Computed values

Within r2SCAN, AuSn₂ [Pnnm] is found to have a density of states within about 0.2 eV of the Fermi level of 0.340 states/eV per atom. Within PET-OMAD-S (machine-learned potential), Mg₄STe₃ [Cm] ((001) plane strained biaxially by -2%) is found to have an energy relative to the unstrained cell of 3.445 meV/atom and a mean in-plane stress, positive in tension of -0.928 GPa. Mn₂CoSn [F4̄3m] ((111) plane strained biaxially by +1%) was studied in MS-PBEl, where its volume equals 15.0 Å³/atom. Within PBEsol, Hf₄AsGeN₂ [P6̄m2] is found to have a lowest optical phonon at the zone centre (negative if imaginary) of 74.12 cm⁻¹, a resistivity from phonons at 300 K (in the basal plane) of 15.14 μΩ cm, a resistivity from phonons at 300 K (along c) of 31.59 μΩ cm, an electron-phonon coupling constant λ of 0.361 and an electrons' mean free path at 300 K of 9.699 nm. ZrSe2 [R-3m] (at 1 GPa) was studied in rev-vdW-DF2, where its volume equals 25.3 Å³/atom. Within PBEsol, Pd2PtAl3 [P4/mmm] is found to have an energy of formation of -0.91 eV/atom. Ge₃S₂Se₂Te₂ [P3m1] was studied in r2SCAN+rVV10, where its density of states within about 0.2 eV of the Fermi level equals 0.500 states/eV per atom. Experimentally, unstrained TiCo3 (Pm-3m) has a volume of 11.38 Å³/atom (diffraction). gamma′-TiCo₃ ((111) plane strained biaxially by -3.6%) was studied in MEAM (force field), where its volume equals 11.2 Å³/atom. CdBi₃N [Pm3̄m] was studied in r2SCAN (remark: without LO-TO splitting), where its top optical phonon equals 70 cm-1. Within HISS+SOC, RbO₂Cl [Cmcm] is found to have a calculated smallest direct gap of 5.627 eV. YSc2 [R-3m] was studied in PBEsol, where its resistivity times mean free path, ρλ (in the basal plane) equals 12.23 10⁻¹⁶ Ω m² and its resistivity times mean free path, ρλ (along c) equals 14.28 10⁻¹⁶ Ω m². Within PET-OMat-S (machine-learned potential), L12 Fe₃Ga [Pm3̄m] ((001) plane strained biaxially by +2%) (remark: without LO-TO splitting) is found to have a top optical phonon of 276 cm-1. Mg₂LaZn₂ [Fmmm] was studied in PBEsol, where its volume equals 22.3 Å³/atom. Within HSE06, Cd2STe [I-42d] is found to have a calculated smallest direct gap of 1.582 eV. CsRbAgSb [Ama2] (under biaxial strain of +3% in the (001) plane, other dimensions fixed) was studied in r2SCAN, where its static permittivity equals 12.3. Within PBEsol, KNa2P [Pmmn] (+1.5% biaxial strain in the (001) plane, other dimensions held) is found to have a lowest optical phonon at the zone centre (negative if imaginary) of 47.78 cm⁻¹.